Rh2CoGa in I4/mmm
functional: DFT (r2SCAN)
volume: 13.2 Å³/atom

aluminium fluoride in P6/mmm, no. 191
functional: r2SCAN+rVV10
volume: 12.5 Å³/atom
experimental value: AlF3 (R-3c): volume = 10.90 Å³/atom (diffraction)

NaHTeO3 in P-1
functional: hybrid DFT (HSE06)
volume: 15.6 Å³/atom

Mo2In9S4 in P-3m1, no. 164
functional: r2SCAN+rVV10
volume: 22.7 Å³/atom

CeRu3B2 in P6/mmm, no. 191
functional: DFT (r2SCAN)
volume: 13.1 Å³/atom
experimental value: volume = 13.19 Å³/atom (diffraction)

Li2SnGe2 in P4/mbm, no. 127
functional: DFT (r2SCAN)
volume: 18.3 Å³/atom

LiCd3 in I4/mmm
functional: DFT (PBEsol)
volume: 19.0 Å³/atom

ThTe in Fm-3m
functional: DFT (r2SCAN)
volume: 31.6 Å³/atom
experimental value: ThTe (Pm-3m): volume = 28.02 Å³/atom (diffraction)

Y2B3H in Cmcm, no. 63
functional: DFT (r2SCAN)
volume: 12.2 Å³/atom

α-tellurium monoiodide
functional: r2SCAN+D4
volume: 39.9 Å³/atom
experimental value: volume = 38.50 Å³/atom (diffraction)

Ca4Ni3C5 in C2/m, no. 12
functional: r2SCAN+rVV10
volume: 15.4 Å³/atom

LiYZnN2 in P3m1, no. 156
functional: DFT (r2SCAN)
volume: 11.6 Å³/atom

HfTa2C2 in R-3m
functional: DFT (r2SCAN)
volume: 13.3 Å³/atom

La2SF4 in R-3m, no. 166
functional: DFT (r2SCAN)
volume: 16.2 Å³/atom

Mg2RhP in P63/mmc, no. 194
functional: DFT (r2SCAN)
volume: 15.8 Å³/atom

Ni2PdCd2Zn in P4/mmm, no. 123
functional: DFT (r2SCAN)
volume: 14.4 Å³/atom